We ran r²SCAN on CuBe2 (Fd-3m) and found that its heat of formation is -0.1 eV atom⁻¹. When Pt₂MnAl (Fm-3m, #225) is calculated with r²SCAN, the mean atomic volume is 15 Å3/atom. We ran r²SCAN on LaAlSi (I4₁md, #109) and found that its net transport spin polarization along the majority-spin direction is 0.0 %. When Hf₂NH₂ (P-3m1, #164) is calculated with r²SCAN, the heat of formation is -1.1 eV atom⁻¹. When Pb3WO6 (R3) is calculated with HSE, the calculated direct gap Eg^dir is 3.31 eV. When AgAlS₂ (P3m1, #156) is calculated with the Wannier-Mott model (on r²SCAN's masses and permittivity), the Wannier-Mott exciton radius is 20.3 Å and the exciton binding energy Eb (Wannier–Mott model) is 0.052 eV. We ran a learned potential on Na2SiO3 (Cmc21) and found that its energy difference E(lowest other structure found) − E(crystal) with both relaxed by an ML potential instead of DFT is 34 meV/atom. We ran r²SCAN on Y₂Cu₂In (P4/mbm, #127) and found that its net transport spin polarization along the majority-spin direction is 0.0 %. When Rb₃Au₇ (Cmmm, #65) is calculated with r²SCAN+rVV10, the flat-surface solar absorptance is 56 %, the negative of the ratio of the real to the imaginary part of the permittivity at 1064 nm is 0.00, the R(1064 nm) is 54 %, the visible light transmittance of a film 10 nm thick is 42 % and the reflectance contrast between polarisations at 1064 nm is 30 points. We ran DFT-LDA on IrPtBeB₂ (P4/nmm, #129) and found that its TDDFT absorption depth at 30.4 nm is 16.1 nm, its TDDFT absorption depth at 58.4 nm is 6.1 nm, its TD-DFT reflectivity R at λ = 30.4 nm is 1.76 % and its TD-DFT reflectivity R at λ = 58.4 nm is 27.9 %. As measured, SrGa2Te4 (Cccm) has a volume of 32.54 Å³/atom (diffraction). When SrGa₂Te₄ (I422, #97) is calculated with HSE, the mean atomic volume is 33 Å3/atom. We ran r²SCAN on Mg₃OsH₈ (P-3m1, #164) and found that its net spin moment is 0.0 μ_B/atom. When LiTaOF₄ (I-4, #82) is calculated with r²SCAN, the heat of formation is -3.4 eV atom⁻¹. We ran r²SCAN+rVV10 on PrOBr (P4/nmm, #129) and found that its ρ is 6.33 g/cm³ and its E_compound − E_competing phases is -163 meV/atom. In experiments on ThPt2B2C (I4/mmm), the superconducting temperature is 6.5 K (at the onset, by electrical resistance and magnetisation, on a polycrystal). We ran anisotropic Eliashberg theory in PBEsol on ThPt₂B₂C (I4/mmm, #139) and found that its critical temperature within the anisotropic Migdal–Eliashberg formalism is 9.8 K. We ran HSE on ThCuPO (P4/nmm) and found that its net spin moment is 0.0 μ_B/atom.